Computed values

When Cr9Ru4 (R-3m) is calculated with r2SCAN, the Drude plasma frequency is 2.66 eV, the rms band velocity at the Fermi level is 2.11 ×10⁵ m/s, the electrical resistivity times electron MFP is 16.4 ×10⁻¹⁶ Ω m², the plasma frequency along the direction where it is lowest is 1.42 eV, the maximum plasma energy ħω_p is 3.10 eV and the best-axis ρλ is 12.4 ×10⁻¹⁶ Ω m².
We ran r2SCAN on AgPuF6 (P-31c) and found that its convex hull distance ΔE_hull is 57 meV/atom, its E_coh is 4.30 eV per atom, its density ρ is 5.35 g/cm^3 and its formation enthalpy with spin-orbit coupling is -2.919 eV per atom.
When Tl3SbSe3 (P2_13) is calculated with r2SCAN+rVV10, the enthalpy of formation is -0.42 eV per atom.
We ran r2SCAN on Ti9Mn2Ru18B8 (P4/mbm) and found that its net spin moment is 0.00 Bohr magnetons per atom.
When Ca3ZrZn4 (P4/mmm) is calculated with r2SCAN, the bulk modulus B0 is 49 GPa.
When MgAu5Al (P4/mmm) is calculated with r2SCAN, the Drude plasma frequency is 7.40 eV, the rms band velocity at the Fermi level is 11.3 ×10⁵ m/s, the electrical resistivity times electron MFP is 10.7 ×10⁻¹⁶ Ω m², the plasma frequency along the direction where it is lowest is 7.21 eV, the maximum plasma energy ħω_p is 7.75 eV and the best-axis ρλ is 10.2 ×10⁻¹⁶ Ω m².
We ran r2SCAN on La2Ir3PtP4 (P-4m2) and found that its average Bader volume of La is 19.1 Å³, its average Bader volume of Ir is 18.8 Å³, its average Bader volume of Pt is 19.1 Å³ and its average Bader volume of P is 14.8 Å³.
We ran r2SCAN shifted to the HSE06 gap on Gd6TeO12 (R-3) and found that its direct absorption edge (α = 1 μm⁻¹) is 4.77 eV, its theoretical absorption onset relative to the band gap is 0.31 eV, its direct absorption edge (α = 10 μm⁻¹) is 5.97 eV, its α_direct at λ = 589 nm is 0.00 per μm and its ideal solar conversion efficiency of a 0.5 micron thick PV cell without phonon-assisted absorption is 0.0 %.
When CdSc2S4 (Fd-3m) is calculated with r2SCAN, the electron effective mass for density of states calculations is 0.31 m₀, the Nc at 300 K is 4.4e+18 cm^-3, the energy offset of the second conduction band from the first is 0.63 eV, the hole effective mass is 0.89 m₀, the mh* (DOS) is 2.3 m₀ and the effective density of states in the valence band at 300 K is 8.7e+19 cm^-3.
We ran r2SCAN on CeTiGe (I4/mmm) and found that its DOS at the Fermi level is 0.45 per eV per atom.
When Cu2Al6O5(BO3)4 (Cm) is calculated with r2SCAN+U, the average volume per atom is 10.9 Å^3/atom.
When Ba2TaAs3 (Cmce) is calculated with r2SCAN+rVV10, the electron effective mass along a is 0.13 m₀, the effective electron mass in the c direction is 0.92 m₀ and the electron effective mass me* along the b direction is 2.2 m₀.
We ran r2SCAN on W3Pt11 (Amm2) and found that its DOS at the Fermi level is 0.65 per eV per atom.
When KMn6(P3O10)(P2O7)2 (P2_1/m) is calculated with HSE06, the max. abs. magnetic moment per Mn atom (within atomic spheres) is 4.28 Bohr magnetons.
We ran r2SCAN on RbSb(SO4)F2 (Pna2_1) and found that its elastic stiffness constant C11 is 40.3 GPa, its elastic stiffness constant C12 is 23.9 GPa, its elastic stiffness constant C13 is 15.6 GPa, its elastic stiffness constant C22 is 76.5 GPa, its elastic stiffness constant C23 is 33.4 GPa and its elastic stiffness constant C33 is 29.5 GPa.
When Cu2NiGeS4 (C2) is calculated with r2SCAN, the net spin moment is 0.00 Bohr magnetons per atom.
When Ti6Ni7Al16 (Fm-3m) is calculated with r2SCAN, the electric field gradient Vzz at Ti is 1.85 ×10²¹ V/m², the η of the EFG at Ti is 0.00, the unsigned quadrupole coupling constant (QCC) of Ti is 11.0 MHz and the highest ν_NQR(Ti) is 2.36 MHz.
We ran r2SCAN on α-Na2PtO3 and found that its 5d-projected electron count per Pt site in the occupied bands is 7.7, its band center ε_5d − E_VBM of occupied Pt states is -3.66 eV, its 2p-projected electron count per O site in the occupied bands is 5.0 and its band center ε_2p − E_VBM of occupied O states is -3.33 eV.
When CaAlOsO6 (P-31c) is calculated with HSE06, the max. abs. magnetic moment per Os atom (within atomic spheres) is 0.44 Bohr magnetons.
When La3Zn22 (I41/amd) is calculated with r2SCAN, the enthalpy of formation is -0.31 eV per atom. In experiments on it, the formation enthalpy is -647.4 kJ/mol (powder, 298 K, solution calorimetry in liquid tin).
When K2LiAsI6 (R-3) is calculated with r2SCAN+rVV10, the 3p-projected electron count per K site in the occupied bands is 6.0, the band center ε_3p − E_VBM of occupied K states is -12.92 eV, the 4s-projected electron count per As site in the occupied bands is 2.0, the band center ε_4s − E_VBM of occupied As states is -9.94 eV, the 4p-projected electron count per As site in the occupied bands is 2.7 and the 5p-projected electron count per I site in the occupied bands is 5.4.
We ran r2SCAN on Ag2Bi2PdO6 (C2/m) and found that its average Bader volume of Ag is 26.4 Å³, its average Bader volume of Bi is 19.8 Å³, its average Bader volume of Pd is 11.1 Å³ and its average Bader volume of O is 14.2 Å³.
We ran r2SCAN+U on Fe2P2O7 (C2/m) and found that its me* is 19.00 m₀.
We ran r2SCAN on V4Mn5Ga (P4/mmm) (remark: metallic, and in good metals electrons carry most of the heat) and found that its bulk modulus divided by modulus of rigidity is 1.16, its longitudinal wave speed cL is 5.53 km/s, its transverse wave speed cT is 3.50 km/s, its average speed of sound is 3.85 km/s, its θ_Debye is 480 K and its minimum phonon thermal conductivity is 1.2 W m-1 K-1.